Task: estimate the DFT-r2SCAN result for La₆MoO₁₂ (lanthanum molybdenum oxide) (space group R3̄) (remark: without LO-TO splitting).
Answer: highest zone-center phonon 722 cm-1

Q: What does DFT-r2SCAN give for PbHf(BO₃)₂ (space group R3̄) (remark: without LO-TO splitting)?
A: The highest zone-center phonon is 1250 cm-1.

Q: What does DFT-HSE06 give for monoclinic gallium oxide (remark: without LO-TO splitting)?
A: The highest zone-center phonon is 768 cm-1.
Measurements on it find a highest zone-centre phonon of 772 cm⁻¹ (β, 298 K, Ag(10), highest Raman-active mode).

Task: estimate the DFT-r2SCAN result for Sr2HfS4 (space group Pbam) (remark: without LO-TO splitting).
Answer: highest zone-center phonon 337 cm-1

Q: What does DFT-HSE06 give for Ca₂V₂O₇ (calcium pyrovanadate) (space group P1̄) (remark: without LO-TO splitting)?
A: The highest zone-center phonon is 973 cm-1.

Q: What does r²SCAN+U give for LTO La₂NiO₄ (remark: without LO-TO splitting)?
A: The highest zone-center phonon is 691 cm-1.

Q: What does HSEsol give for Ca5Pb2SnBr16 (space group Cm) (remark: without LO-TO splitting)?
A: The highest zone-center phonon is 240 cm-1.

Q: What does DFT-r2SCAN give for Ti3SnO8 (space group P2) (remark: without LO-TO splitting)?
A: The highest zone-center phonon is 805 cm-1.

Q: What does DFT-r2SCAN give for Hf₃SnO₈ (hafnium tin oxide) (space group P1̄) (remark: without LO-TO splitting)?
A: The highest zone-center phonon is 783 cm-1.

Task: estimate the DFT-HSE06 result for ordered LaGa₀.₁₂₅Al₀.₈₇₅O₃ (space group R3̄) (remark: without LO-TO splitting).
Answer: highest zone-center phonon 770 cm-1

Task: estimate the DFT-r2SCAN result for trirutile magnesium tantalate (remark: without LO-TO splitting).
Answer: highest zone-center phonon 890 cm-1

Task: estimate the DFT-r2SCAN result for NdCrO3 (space group Pnma) (remark: without LO-TO splitting).
Answer: highest zone-center phonon 718 cm-1

Task: estimate the DFT-r2SCAN result for Gd₃YO₆ (gadolinium yttrium oxide) (space group R3̄) (remark: without LO-TO splitting).
Answer: highest zone-center phonon 605 cm-1

Q: What does DFT-r2SCAN give for orthorhombic perovskite bismuth indate (space group Pna2₁) (remark: without LO-TO splitting)?
A: The highest zone-center phonon is 595 cm-1.

Task: estimate the r²SCAN+U result for CaMoO₃ (calcium molybdenum oxide) (space group Pnma) (remark: without LO-TO splitting).
Answer: highest zone-center phonon 744 cm-1

Task: estimate the DFT-r2SCAN result for scheelite lanthanum niobate (remark: without LO-TO splitting).
Answer: highest zone-center phonon 807 cm-1
In experiments on LaNbO4 (C2/c), the highest zone-centre phonon is 803 cm⁻¹ (at room temperature, by Raman spectroscopy, on a polycrystal).

Task: estimate the DFT-HSE06 result for La2B4O9 (space group P-1) (remark: without LO-TO splitting).
Answer: highest zone-center phonon 1369 cm-1

Q: What does DFT-HSE06 give for ordered HfGe₀.₅Si₀.₅O₄ (space group I4̄) (remark: without LO-TO splitting)?
A: The highest zone-center phonon is 870 cm-1.

Q: What does DFT-PBEsol give for langasite-type La₃Ga₅SnO₁₄ (remark: without LO-TO splitting)?
A: The highest zone-center phonon is 728 cm-1.